{"formula": "beta-gallium oxide", "sg": "No. 12", "experiment": "smallest direct gap 4.9 eV (β, ARPES)", "xc": "PBE0", "computed E_g^dir [eV]": 4.90}
{"formula": "BaSrTi2O6", "sg": "Fm-3m", "experiment": "BaSrTi2O6 (alloy, Pm-3m): smallest direct gap 3.96 eV (film, optical transmittance)", "xc": "r2SCAN+rVV10", "computed E_g^dir [eV]": 2.23}
{"formula": "hexagonal lanthanum oxide", "xc": "optB86b-vdW", "elastic modulus C33 [GPa]": 131, "elastic modulus C44 [GPa]": 64.5, "elastic modulus C66 [GPa]": 41.4}
{"formula": "orthorhombic barium zinc fluoride (BaZnF4)", "sg": "No. 36", "xc": "r2SCAN+D3", "optical dielectric constant": 2.42}
{"formula": "tetragonal LuAg2", "sg": "No. 139", "xc": "OFR2", "enthalpy of formation [eV/atom]": -0.33}
{"formula": "HgCl2", "sg": "Pnma", "experiment": "a = 12.776, b = 5.986, c = 4.333 Å (on the paper's own axes)", "xc": "r2SCAN0", "a [Å]": 12.942, "b [Å]": 5.998, "unit-cell edge length c [Å]": 4.377}
{"formula": "cubic silver antimonate (AgSbO3)", "sg": "No. 227", "case": "based on the r2SCAN crystal structure", "experiment": "optical gap 2.3 eV (at room temperature, by spectroscopic ellipsometry, on a polished pressed pellet)", "xc": "r2SCANh", "computed E_g^dir [eV]": 1.84}
{"formula": "Heusler Pd2TiSn", "xc": "PBEsol", "enthalpy of formation [eV/atom]": -0.64}
{"formula": "CoNb2O6", "sg": "Pbcn", "xc": "B3LYP", "optical dielectric constant": 4.94}
{"formula": "cubic YNiSb", "sg": "No. 216", "experiment": "volume 20.96 Å³/atom (diffraction)", "xc": "HSEsol", "cell volume per atom [Å3/atom]": 20.4}
{"formula": "TlSe-type thallium indium ditelluride", "experiment": "a = 8.478, c = 7.186 Å (diffraction)", "xc": "HSEsol", "a [Å]": 8.442, "unit-cell edge length c [Å]": 7.163}
{"formula": "cubic HfMo2", "sg": "No. 227", "experiment": "formation enthalpy -19.2 kJ/mol, or -0.06633 eV/atom (powder, high-temperature direct synthesis calorimetry)", "xc": "PET-OMat (a learned potential that was trained on PBE), at its own relaxed structure and not DFT's", "enthalpy of formation [eV/atom]": -0.16}
{"formula": "NdPO4", "sg": "P21/c", "experiment": "static permittivity 10.3 (ceramic, microwave frequency)", "xc": "HSE06", "static dielectric constant κ": 11.0}
{"formula": "β-iron disilicide", "xc": "OFR2", "net magnetic moment μ [μB/atom]": 0.00}
{"formula": "triclinic Tl4Nb2S11", "sg": "No. 2", "xc": "revPBE+D3", "remark": "D3 may have made this false; it relaxed far from the starting structure", "computed E_g^dir [eV]": 1.31}
{"formula": "alpha-phosphorus sesquisulfide", "sg": "No. 62", "experiment": "a = 10.456, b = 9.548, c = 13.625 Å (diffraction, on the paper's own axes)", "xc": "r2SCAN", "a [Å]": 10.727, "b [Å]": 9.840, "unit-cell edge length c [Å]": 14.339}